Simulation summary

the study of a defect in HSE06 (on r²SCAN+rVV10's structures) run on Na3SbSe3 (space group P213), As_{Se} finished: depth of the defect donor level from the conduction band edge (HSE06 hybrid functional) = 1.67 eV, EA − E_VBM of the defect (HSE06) = 1.22 eV, deepest defect energy level above the VBM or below the CBM, whichever is closer (DFT-HSE06) = 1.22 eV
r2SCAN run on Sr2Pt3In4 (space group P-62m), (10-10) face finished: surface energy σ = 0.9 J/m^2
r2SCAN run on Zr3TaN2 (space group Cmcm) finished: elongation ratio of the Wulff shape = 1.02, Wulff shape flatness = 1, area fraction of the dominant facet family in the Wulff shape = 26 %, surface energy weighted by Wulff facet area fractions = 2.19 J/m^2, formation energy ΔEf for a 5 nm crystallite = -0.994 eV per atom, ECS sphericity = 0.95
the study of a defect in HSE06 (with r²SCAN's lattice and size correction) run on Sr5W3O14 (space group Aea2), Tl_{Sr} finished: depth of the defect donor level from the conduction band edge (HSE06 hybrid functional) = 2.39 eV, EA − E_VBM of the defect (HSE06) = 1.51 eV, deepest defect energy level above the VBM or below the CBM, whichever is closer (DFT-HSE06) = 1.51 eV
rVV10 run on HfTaSe (space group P4/nmm), (001) face finished: work function = 4.2 eV
r2SCAN run on CaTi3N4 (space group I4/mmm) finished: heat of formation = -1.6 eV per atom
r²SCANh run on KCu3S2 (space group C2/m) finished: net spin moment = 0.0 μB per atom
r2SCAN run on NbNiP (space group Pnma), (210) surface, no spin finished: surface energy σ = 1.8 J/m^2
a hybrid's calculation of manganese's light (HSE06 ΔSCF on r²SCAN+U's structure, scaled to measurement) run on BaSr2GaO4F (space group I4/mcm) finished: emission energy Eem of Mn²⁺ = 2.017 eV
r²SCAN+rVV10 run on Tl3NbTe4 (space group I-43m) finished: elastic shear modulus = 7 GPa, modulus of elasticity in tension = 20 GPa
r2SCAN run on Sr2As2O7 (space group C2/m) finished: bulk modulus K = 74 GPa
r2SCAN run on CaPb7 (space group P4/mmm) finished: mass density = 10.11 g/cm3, formation energy ΔEcp relative to the most competing phases = 30 meV per atom, atomization energy per atom = 2.89 eV per atom, total DOS at the Fermi energy = 0.40 per eV per atom
r²SCAN-L run on Zr2VAl3 (space group R-3m) finished: maximum magnetic moment on an individual atom = 1.77 Bohr magnetons, magnetization = 0.00 T, abs(P(EF)) = 0.00 %, energetic preference for ferromagnetism over the lowest-lying alternative ordering = -165 meV per magnetic atom
r²SCAN+rVV10 run on BaCa2I6 (space group P-31m) finished: mass density = 4.03 g/cm3, formation energy ΔEcp relative to the most competing phases = 51 meV per atom, atomization energy per atom = 3.59 eV per atom
r²SCAN+rVV10 run on AgCd2GaS4 (space group Pmn21), (010) face, atoms: as cut finished: semilocal IP = 5.19 eV, semilocal EA = 3.55 eV
r2SCAN run on PrPd2Al (space group Pnma), (101) face (remark: on (101), with the saddle 0.68 eV below the gas) finished: r2SCAN H2S(g) dissociative chemisorption barrier = 0.00 eV